Calculated properties

We ran r²SCAN+D3(BJ) on Li2H4O2BrI (Pmm2, #25) (uniaxial [001] strain of +1%) (remark: without LO-TO splitting) and found that its highest zone-center phonon is 3594 cm⁻¹.
When Mg2Ga2Se5 (P-3m1, #164) is calculated with PET-MAD-S 1.6+D3(BJ) (machine-learned potential) (remark: without LO-TO splitting), the highest zone-center phonon is 344 cm⁻¹.
When InGa3Al2P6 (C222, #21) is calculated with PET-OMAD-S+D3(BJ) (machine-learned potential) (remark: without LO-TO splitting), the highest zone-center phonon is 436 cm⁻¹.
We ran GGA-PBEsol on SrCO3 (R3m) (+2% uniaxial strain along [1-100]) (remark: without LO-TO splitting) and found that its highest zone-center phonon is 1427 cm⁻¹. In experiments on unstrained SrCO3 (Pnma), the highest zone-centre phonon is 1546 cm⁻¹ (298 K, Raman spectroscopy).
We ran SevenNet-0 (machine-learned potential) on MgAu2ZnAl (P3m1) (remark: without LO-TO splitting) and found that its highest zone-center phonon is 265 cm⁻¹.
We ran GGA-PBEsol on SrCa2O3 (P-3m1, #164) (under 3 GPa) (remark: without LO-TO splitting) and found that its highest zone-center phonon is 506 cm⁻¹.
When Ag2Ga2S3Te (C2) (-0.75% biaxial strain in the (010) plane) is calculated with revPBE0 (remark: without LO-TO splitting), the highest zone-center phonon is 346 cm⁻¹.
When CuHg2GaSe4 (I-4, #82) is calculated with GAM (remark: without LO-TO splitting), the highest zone-center phonon is 206 cm⁻¹.
When Sc3GeO (Pm-3m, #221) is calculated with DFT-LDA (remark: without LO-TO splitting), the highest zone-center phonon is 562 cm⁻¹.
When Au4Al3 (Immm, #71) (lattice parameters set to Pd4Al3 values) is calculated with PET-OMat-S (machine-learned potential) (remark: without LO-TO splitting), the highest zone-center phonon is 356 cm⁻¹.
We ran PET-OMAD-S (machine-learned potential) on Nb2VRh (P4/mmm, #123) (remark: without LO-TO splitting) and found that its highest zone-center phonon is 270 cm⁻¹.
We ran HSE on Hf2V3Ni (R-3m, #166) (lattice parameters set to Ta2V3Ni values) (remark: without LO-TO splitting) and found that its highest zone-center phonon is 357 cm⁻¹.
When Ta3Cr2 (I4/mmm, #139) (lattice parameters set to Ta3Mo2 values) is calculated with r²SCAN (remark: without LO-TO splitting), the highest zone-center phonon is 231 cm⁻¹.
We ran GGA-PBEsol on MgZnAl (I4mm) (remark: without LO-TO splitting) and found that its highest zone-center phonon is 248 cm⁻¹.
When Pt2P3N (P21, #4) (uniaxial [010] strain of -1.5%) is calculated with r²SCAN (remark: without LO-TO splitting), the highest zone-center phonon is 723 cm⁻¹.
We ran HSEsol on Ga3NAs2 (P3m1) (remark: without LO-TO splitting) and found that its highest zone-center phonon is 603 cm⁻¹.
We ran r²SCAN on ZnIr2Ga (Fm-3m, #225) (lattice parameters set to ZnCo2Ga values) (remark: without LO-TO splitting) and found that its highest zone-center phonon is 306 cm⁻¹.
When Zr2CN (R-3m, #166) is calculated with GGA-PBEsol (remark: without LO-TO splitting), the highest zone-center phonon is 632 cm⁻¹.
When PdSnTe2 (R-3m, #166) is calculated with PET-OMAD-S (machine-learned potential) (remark: without LO-TO splitting), the highest zone-center phonon is 126 cm⁻¹.
When CaCAs2 (R-3m, #166) is calculated with GGA-PBEsol (remark: without LO-TO splitting), the highest zone-center phonon is 1106 cm⁻¹.
When CaPdAg4 (F-43m, #216) (ε_biax = -1% in the (111) plane) is calculated with GGA-PBEsol (remark: without LO-TO splitting), the highest zone-center phonon is 277 cm⁻¹.
We ran r²SCAN on CaScAu2Ga2 (P-3m1, #164) (under 2 GPa) (remark: without LO-TO splitting) and found that its highest zone-center phonon is 228 cm⁻¹.
When KLiSe (P4/nmm, #129) (under 4.5 GPa) is calculated with GGA-PBEsol (remark: without LO-TO splitting), the highest zone-center phonon is 417 cm⁻¹.
We ran GGA-PBEsol on YNbO4 (P2/c, #13) (under 7.5 GPa) (remark: without LO-TO splitting) and found that its highest zone-center phonon is 812 cm⁻¹. Experiment gives YNbO4 (M fergusonite (monoclinic), C2/c) at ambient pressure a highest zone-centre phonon of 815 cm⁻¹ (powder, Raman-active modes only, Raman spectroscopy).
We ran r²SCAN on Ba2P2O7 (C2/m, #12) (remark: without LO-TO splitting) and found that its highest zone-center phonon is 1089 cm⁻¹.
When K2BiOF5 (I4mm) is calculated with SevenNet-0 (machine-learned potential) (remark: without LO-TO splitting), the highest zone-center phonon is 621 cm⁻¹.
We ran r²SCAN on FeRhAl2 (P4/mmm) (remark: without LO-TO splitting) and found that its highest zone-center phonon is 385 cm⁻¹.
When Ir2CoAl3 (P-3m1, #164) is calculated with GGA-PBEsol (remark: without LO-TO splitting), the highest zone-center phonon is 362 cm⁻¹.
When CsSnF2Br (Cm, #8) (uniaxial [010] strain of +1.5%) is calculated with GGA-PBEsol (remark: without LO-TO splitting), the highest zone-center phonon is 392 cm⁻¹.
We ran r²SCAN on AgZn2GaO4 (I-42m, #121) (remark: without LO-TO splitting) and found that its highest zone-center phonon is 651 cm⁻¹.
When BaMg2Au2 (I4/mmm, #139) is calculated with HSE12s (remark: without LO-TO splitting), the highest zone-center phonon is 246 cm⁻¹.
We ran PET-OMat-S (machine-learned potential) on MgNiCuZn (F-43m, #216) (under 7.5 GPa) (remark: without LO-TO splitting) and found that its highest zone-center phonon is 330 cm⁻¹.